formula	symmetry	case	method	volume [Å³ per atom]	expt.
LiGaGe	P6_3mc	-	PBE	17.7	volume = 17.07 Å³/atom (diffraction)
TlI	Fm-3m	-	PBE	45.2	TlI (Pm-3m): volume = 36.99 Å³/atom (diffraction)
Y2(PO4)F3	P2_1/m	-	r2SCAN	14.8	-
GdYPt2In	P42/mnm	-	r2SCAN	22.2	-
Cs6Gd2I5Cl7	P1	-	PBE	52.1	-
BaSnAs2	I-42d	spin-restricted	PBE	32.5	-
ThI2Br2	Imma	-	r²SCAN+rVV10	36.1	-
KTi4C3O2	R-3m	-	r2SCAN	11.0	-
Li5CuO4	P2/c	spin-restricted	r2SCAN	8.7	-
LiAlB14	Imma	-	r2SCAN	7.7	-
Cu2BeS2	C222	-	HSE06	16.2	-
ZrS3	P21/m	-	r²SCAN+rVV10	20.9	-
AgMnF4	P2_1/c	-	r2SCAN	13.0	-
LiBeF3	R-3c	-	r²SCAN0	9.1	-
NiBe7B	R3m	-	r2SCAN	8.1	-
BN	Amm2	-	r2SCAN	13.3	BN (F-43m): volume = 5.91 Å³/atom (diffraction)
monoclinic YO(OH)	-	-	PBE	11.3	-
Hf5CuTe2	I4/mcm	-	r²SCAN+rVV10	20.0	-
Fe7PdN	I-4m2	-	r2SCAN	11.8	-
Sr4Sn3VO12	P1	-	r²SCAN+U	12.9	-
TlLaS2	R-3m	-	r²SCAN+rVV10	28.8	-
Lu2Ni3Si5	Ibam	-	PBE	14.7	-
KTa(BO3)2	R-3m	-	r2SCAN	12.6	-
K2CuO2	Immm	-	r²SCAN+rVV10	15.0	-
Nb2OsSb7	I4/mmm	-	r2SCAN	22.9	-
Cs4Pb4Sn5	I4mm	-	PBE	48.7	-
Ba2PbI6	P-62m	-	HSE06+D3	37.3	-
Hf3WN	Cmcm	-	r²SCAN+rVV10	16.6	-
Mg(OH)2·H2O	P1	-	vdW-DF-cx	7.9	-
Mn2CrI6	Pnnm	-	r²SCAN+U+rVV10	33.7	-
K3TlO3	P2_1/c	-	r2SCAN	20.8	-
NaLi2PS4	P-42m	-	HSE06	30.6	-